Task: estimate the PBE+D4 result for In2Ga2SSe3 in P3m1 (+1.5% uniaxial strain along [1-100]).
Answer: computed bandgap 0.30 eV

Q: What does PBEsol give for monoclinic Al1 Ga1 Li2 O4 in Pc, No. 7 (remark: doubtful)?
A: The orientationally averaged effective hole mass (harmonic average) is 1.276 m₀.

Q: What does PBE+D3(BJ) give for a freestanding sheet of Bi3 Sb1 Se6 (remark: doubtful)?
A: The electron affinity is 4.89 eV.

Task: estimate the PBE+D3(BJ) result for trigonal S2 Se2 Sn1 Ti1 in P3m1, No. 156 (constrained to the HfSnS2Se2 lattice).
Answer: average nearest-neighbor distance 2.574 Å and mean bond length between the Ti site and its 6 nearest neighbours 2.544 Å

Task: estimate the PBE result for tetragonal Al2 Co1 Pt1 in P4/mmm, No. 123.
Answer: mean atomic volume 13.2 Å³ per atom

Task: estimate the PBE result for monoclinic Al4 As1 Ba2 P3 in P21, No. 4 (uniaxial [100] strain of -1.5%) (remark: doubtful: the k-points may have missed a band edge, or a crossing of bands).
Answer: CBM effective mass 0.63 m₀

Q: What does PBEsol give for rock-salt InN in Fm-3m (remark: without LO-TO splitting)?
A: The highest Γ-point phonon frequency is 277 1/cm.
When InN (F-43m) is measured, the highest zone-centre phonon is 457 cm⁻¹ (film, Raman scattering).

Q: What does MACE-MPA-0 (machine-learned potential) give for tetragonal O4 Ru1 Ti1 in P-421m, No. 113 (under biaxial strain of +0.5% in the (100) plane)?
A: The strain energy per atom is 0.290 meV per atom and the mean in-plane stress σ_∥ (positive = tensile) is 0.858 GPa.

Task: estimate the PBEsol result for orthorhombic Cd4 Hg1 Se2 Te3 in Imm2, No. 44 (remark: doubtful: the gap is so narrow that the bands may be crossed or inverted).
Answer: computed direct gap E_g,dir 0.095 eV

Q: What does PBEsol give for tetragonal Hg2 S1 Te1 in P4/mmm, No. 123 (at p = 3 GPa)?
A: The computed bandgap is 0.00 eV.

Task: estimate the r2SCAN result for trigonal Mo2 Ti1 in P-3m1, No. 164 (remark: doubtful).
Answer: mean magnitude of the group velocity on the Fermi surface 3.993 10⁵ m/s

Q: What does PBEsol give for cubic O6 Sn1 Sr2 Ti1 in Fm-3m, No. 225 (remark: doubtful)?
A: The orientationally averaged effective hole mass (harmonic average) is 1.076 m₀.

Task: estimate the PBE result for cubic calcium metasilicate perovskite.
Answer: incompressibility 215 GPa
Measurements on it find a bulk modulus of 246 GPa (perovskite, from high-pressure compression data, K0' = 4, not quenchable).

Q: What does r2SCAN give for hexagonal C2 Mo1 in P63/mmc, No. 194 (constrained to the MoB2 lattice)?
A: The density of states within about 0.4 eV of the Fermi energy is 0.492 states/eV per atom.

Q: What does LDA give for cubic Si (silicon) in Ia-3, No. 206?
A: The mean atomic volume is 17.9 Å³ per atom.
Experiment gives it a volume of 18.26 Å³/atom (diffraction).

Q: What does PBEsol give for hexagonal Mo7 N8 W1 in P-6m2, No. 187 (uniaxial [1-100] strain of -1%)?
A: The mean transverse normal strain is 0.240 %.

Task: estimate the RPBE result for tetragonal Cl2 Cu1 F2 Ga1 in P4mm, No. 99 (constrained to the CuInF2Cl2 lattice).
Answer: density of states within about 0.2 eV of the Fermi energy 0.312 states/eV per atom

Q: What does PBE+D3(BJ) give for Hf2S3Se in P3m1 (+3% biaxial strain in the (0001) plane)?
A: The lattice constant a is 3.741 Å, the c is 11.51 Å, the density is 6.335 g/cc, the average nearest-neighbor distance is 2.585 Å, the distance from sulfur to the closest atom in its first coordination shell is 2.556 Å and the first-shell S bond distance (max.) is 2.571 Å.

Q: What does HSE06@PBE give for Pb2PTaO6 in Amm2?
A: The computed direct gap E_g,dir is 2.838 eV.

Q: What does r2SCAN give for orthorhombic C1 Mo1 Te1 in Cmc21, No. 36?
A: The density of states within about 0.2 eV of the Fermi energy is 0.491 states/eV per atom.

Task: estimate the PBE result for hexagonal C1 Mo1 S1 Zr1 in P63mc, No. 186 (P3m1 atomic arrangement with 100% mixed pairs) (remark: doubtful: it includes the strain energy of another functional's geometry).
Answer: E_rel (reference: P-6m2 ordering, 100% unlike pairs) -6.639 meV per atom

Task: estimate the PBEsol result for monoclinic Al1 Cu2 In1 O4 in C2/m, No. 12.
Answer: lattice constant a 11.50 Å, unit cell dimension b 3.048 Å, c 5.410 Å, density 5.889 g/cc, average nearest-neighbor distance 1.884 Å and β angle of the conventional unit cell 98.25 degrees

Task: estimate the r2SCAN+SOC result for a sheet of NbWS2Se2 (-0.75% biaxial strain in its plane) (remark: doubtful).
Answer: electron work function 5.53 eV

Task: estimate the PBE result for rhombohedral Mg1 O5 Zn4 in R3m, No. 160 (under biaxial strain of -1.5% in the (0001) plane).
Answer: mean atomic volume 12.1 Å³ per atom

Task: estimate the r2SCAN+SOC result for orthorhombic C2 Ta1 Ti1 in Pmmn, No. 59 (uniaxial ε_[100] = +2.4%, ε_⊥ = 0).
Answer: density of states within about 0.2 eV of the Fermi energy 0.289 states/eV per atom, strain energy per atom 11.04 meV per atom and uniaxial normal stress (compression negative) 13.34 GPa

Task: estimate the SevenNet-0 (machine-learned potential) result for tetragonal Ba1 Ca1 Hf2 O6 in P4/mmm, No. 123.
Answer: E_f -3.36 eV per atom

Q: What does AM05 give for Mg in Fm-3m?
A: The density of states within about 0.2 eV of the Fermi energy is 0.463 states/eV per atom and the mean magnitude of the group velocity on the Fermi surface is 11.37 10⁵ m/s.

Q: What does LAK give for monoclinic TiO2 (titanium dioxide) in C2/m, No. 12 (constrained to the ZrO2 lattice) (remark: doubtful: a control may not isolate what it is meant to, or may not be quite as described)?
A: The orientationally averaged effective hole mass (harmonic average) is 2.185 m₀.
Experiment gives unstrained TiO2 (anatase, I41/amd) a hole mass of 0.8 m_e.

Q: What does PBE give for tetragonal S4 Ti1 Zr1 in P-4m2, No. 115?
A: The mean atomic volume is 19.6 Å³ per atom.

Task: estimate the PBE result for tetragonal C1 Cr2 Fe2 in P4/mmm, No. 123 (uniaxial [001] strain of +2%) (remark: doubtful: the average over energy may be far from the value at the Fermi level itself, and can even change the other way).
Answer: density of states within about 0.2 eV of the Fermi energy 0.902 states/eV per atom

Q: What does PET-OMat-S (machine-learned potential) give for orthorhombic Al1 Co1 Ni1 Ti1 in Pmmm, No. 47?
A: The mean atomic volume is 12.6 Å³ per atom.

Task: estimate the LDA result for monoclinic Pt1 Re1 Se4 in P2/m, No. 10 (remark: doubtful: it includes the strain energy of another functional's geometry).
Answer: E_f -0.15 eV per atom